Simulation summary

Crystal	Space group	Case	Method	Remark	Volume [Å³ per atom]	experimental value
Ca2CdPSb	Cmc21	+0.5% uniaxial strain along [100]	GGA-PBEsol	-	26	-
ordered PuAs$_{0.75}$P$_{0.25}$	Pm$\bar{3}$m	+1.5% (001) biaxial strain	r²SCAN	-	26	-
TiTaFeIr	F-43m	-	r²SCAN	-	15	-
Sc3HfZn4	P4/mmm	-	BLYP	-	19	-
Sr2ZnPBi	Cmc21	at 4 GPa	PET-MAD-S 1.6 (machine-learned potential)	-	27	-
GdGeLaN$_{2}$O$_{2}$	P3m1	-	MACE-MPA-0 (machine-learned potential)	-	17	-
GaInN$_{4}$SnZn	Amm2	ordering with Cm symmetry, 50% of pairs unlike	r²SCAN	-	14	-
BaCF	C2/m	-	N12	-	21	-
anhydrous copper nitroprusside (C$_{5}$CuFeN$_{6}$O)	-	-	GGA-PBEsol	-	19	-
As$_{2}$Sc$_{3}$Se	P$\bar{3}$m1	-	GGA-PBEsol	-	20	-
Cl$_{2}$Sn	P$\bar{3}$m1	-	r²SCAN+rVV10	-	29	Cl2Sn (Pnma): volume 26.49 Å³/atom (diffraction)
ordered Sc$_{2}$Te$_{0.5}$Se$_{2.5}$	C2	+3.6% uniaxial deformation along [100]	PET-OMat-S (machine-learned potential)	-	26	-
Al$_{4}$AsN$_{2}$P	R3m	-	r²SCAN	-	15	-
La2NiPtGa4Al8	I4/mmm	-	PET-OMat-S (machine-learned potential)	-	19	-
simple cubic Si	-	+0.75% (001) biaxial strain	AM05	doubtful: the k-mesh, or the interpolation on it, may be too coarse	16	unstrained Si (Fd-3m): volume 20.02 Å³/atom (298 K, diffraction)
MnN$_{2}$Se$_{2}$	P$\bar{3}$m1	-3% (0001) biaxial strain	rev-vdW-DF2	-	20	-
K$_{4}$O$_{5}$W	I4	+2% (110) biaxial strain	r²SCAN	-	18	-
Al$_{2}$Cu$_{4}$Y	I4/mmm	-2.4% (001) biaxial strain	GGA-PBEsol	-	14	-
Hg$_{2}$MgS$_{2}$Se	I4mm	-	PET-OMAD-S (machine-learned potential)	-	21	-
PdPt$_{5}$	P4/mmm	-	EAM (force field)	-	15	-
C$_{6}$H$_{11}$NO$_{5}$	P1	-	r²SCAN+D3(BJ)	-	8	volume 8.15 Å³/atom (150 K, diffraction)
B$_{2}$Mo$_{2}$Ta	P4/mbm	-	HSE	-	12	-
LaO2	C2/m	-	GGA-PBEsol	-	15	-
CaNiSi3	Cmmm	-	r²SCAN	-	17	-
SiGe7	P-4m2	-	GFN1-xTB (tight binding)	-	24	-
K2TeCl4I2	I4/m	-	PET-OMat-S (machine-learned potential)	-	38	-
In$_{3}$Rh$_{2}$	P$\bar{3}$m1	-	HSE	-	19	-
ordered Ta$_{2}$In$_{0.5}$Ga$_{0.5}$	C2/m	-	CHGNet 0.3.0 (machine-learned potential)	doubtful: it relaxed to a cell whose proportions differ from the given one's by over 8%	18	-
Al$_{4}$CuMn$_{3}$	Pmmm	-1.2% (001) biaxial strain	SevenNet-l3i5 (machine-learned potential)	-	13	-
Pt$_{2}$Se$_{8}$SnZr	P1	+2% (001) biaxial strain	r²SCAN+rVV10	-	25	-
HfTiPd2Ni2Al2	Pmn21	+1% biaxial strain in the (001) plane	GGA-PBEsol	-	14	-
HfMoN2	P-6m2	-0.75% biaxial strain in the (10-10) plane	PET-MAD-S 1.6 (machine-learned potential)	-	11	-